Computed values

Pb2S3 (C2/m) by optB86b-vdW -> volume 27.3 Å³/atom
CaSm₂Se₄ (I4̄2d, tetragonal) by HSEsol -> volume 23.8 Å³/atom
Cs₂Cl (P4/nmm, tetragonal) by vdW-DF3-opt2 -> volume 59.3 Å³/atom
Mg2Ti5N7 (C2/m) by r²SCAN -> volume 9.5 Å³/atom
Zr2B2N (P-6m2) by r²SCAN -> volume 11.2 Å³/atom
WSeS (tungsten sulfide selenide) (P3̄m1, trigonal) by r2SCAN+D4 -> volume 19.5 Å³/atom
Mg₂ZnO₃ (I4/mmm, tetragonal) by r²SCAN -> volume 9.4 Å³/atom
SrCa(O₂)₂ (C2, monoclinic) by r²SCAN -> volume 13.8 Å³/atom
Y₂ReO₅ (I4/m, tetragonal) by r²SCAN -> volume 13.1 Å³/atom
NaCaLaZn3O6 (P212121) by r²SCAN -> volume 12.5 Å³/atom
Ca₂Y₃Te₄Cl₂ (P3̄m1, trigonal) by r2SCAN+rVV10 -> volume 28.6 Å³/atom
Zr₂BeB₃ (P6̄m2, hexagonal) by r²SCAN -> volume 10.9 Å³/atom
Ag₃In₈Ga (Pm3̄m, cubic) by r²SCAN -> volume 24.3 Å³/atom
Be₄B (tetraberyllium boride) (I4/m, tetragonal) by r²SCAN -> volume 7.5 Å³/atom; vs experiment: Be4B (P4/nmm): volume = 8.00 Å³/atom (diffraction)
BiSbSe₄ (C2/m, monoclinic) by r2SCAN+rVV10 -> volume 27.7 Å³/atom
Be₂PN₃ (Cmc2₁, orthorhombic) by r²SCAN -> volume 7.8 Å³/atom